Simulation summary

Crystal & Space group & Case & Theory & Remark & Highest optical phonon frequency at Γ [cm-1] & expt. \\
\hline
GeSn₂ & I-4m2 & - & GFN1-xTB (tight binding) & without LO-TO splitting & 226 & - \\
ZrSi2N4 & R3m & - & DFT-PBEsol & without LO-TO splitting & 917 & - \\
InAl3 & P-6m2 & on the lattice of CdAl3 & DFT-r2SCAN & without LO-TO splitting & 342 & - \\
TiN (titanium(III) nitride) & - & - & DFT (LDA) & without LO-TO splitting & 554 & - \\
TaWGe₂ & P4/mmm & - & DFT-PBE & without LO-TO splitting & 257 & - \\
Ca₂PbHfO₆ & I4/m & - & PET-OMat-S (machine-learned potential) & without LO-TO splitting & 746 & - \\
PtS₂ (platinum disulphide) & P-3m1 & +2% biaxial strain in the (0001) plane & DFT (LDA) & without LO-TO splitting & 348 & PtS2 (P-3m1): highest zone-centre phonon = 343 cm⁻¹ (film, Raman) \\
Cd₄Hg₂S₅Te & P3m1 & - & Stillinger-Weber (force field) & without LO-TO splitting & 374 & - \\
Li₃Ge & Fm-3m & - & MACE-MPA-0 (machine-learned potential) & without LO-TO splitting & 374 & - \\
In2SeS & P63mc & at 4 GPa & PBEsol+D3 & without LO-TO splitting & 304 & - \\
Si (elemental silicon) & C2/m & - & DFT-r2SCAN & without LO-TO splitting & 542 & Si (diamond cubic, Fd-3m): highest zone-centre phonon = 520.4 cm⁻¹ (Raman spectroscopy) \\
Zn3Sb2O8 & C2/c & - & MACE-MPA-0 (machine-learned potential) & without LO-TO splitting & 745 & - \\
Sn₂Si & P3m1 & - & GFN1-xTB (tight binding) & without LO-TO splitting & 352 & - \\
NbMo & Cmmm & +3% biaxial strain in the (100) plane, other dimensions held & DFT-r2SCAN & without LO-TO splitting & 208 & - \\
ZrSiC₂ & R3m & - & PET-OMat-S (machine-learned potential) & without LO-TO splitting & 749 & - \\
Sr₂PbSnO₆ & I4/m & - & DFT-PBE & without LO-TO splitting & 646 & - \\